formula  space group  functional  longitudinal sound speed c_l [km s⁻¹]  transverse speed of sound [km s⁻¹]  Debye temperature (Θ_D) [K]  lab value
K  Im-3m  revPBE+D3  2.57  1.31  100  longitudinal speed of sound = 2.597 km/s, transverse speed of sound = 1.22 km/s (293 K), Debye temperature = 100 K (approximate value)
NiTa2O6  P42/mnm  optB88-vdW  6.09  3.21  464  -
CuBiOSe  No. 129  vdW-DF3-opt2  3.79  1.94  248  longitudinal speed of sound = 3290 m/s, or 3.29 km/s, transverse speed of sound = 1900 m/s, or 1.9 km/s, Debye temperature = 243 K (polycrystal, from elastic constants, from ultrasonic speeds of sound)
fcc Pd  -  r²SCAN  4.71  2.21  299  longitudinal speed of sound = 4540 m/s (fcc, 293 K), transverse speed of sound = 1.958 km/s (298 K, quasi-isotropic), Debye temperature = 274 K (bulk value)
Th3P4-type La3Te4  -  PBEsol  3.71  2.02  213  Debye temperature = 205 K (calorimetric, low-temperature heat capacity)
rocksalt PbTe  -  OFR2  3.13  1.82  176  longitudinal speed of sound = 2900 m/s (NaCl type), transverse speed of sound = 1600 m/s (NaCl type), Debye temperature = 125 K (cubic, single crystal)
FeSi-type GaPd  -  rVV10  4.37  2.20  294  -
CsCl-type TlBr  Pm-3m  revPBE  1.78  0.846  79.7  longitudinal speed of sound = 2.133 km/s (CsCl type, single crystal, 293 K, Hill average of single-crystal constants, ultrasonic pulse), transverse speed of sound = 1.096 km/s (CsCl type, single crystal, 298 K, Hill average of single-crystal constants, ultrasonic pulse), Debye temperature = 114 K (from elastic constants)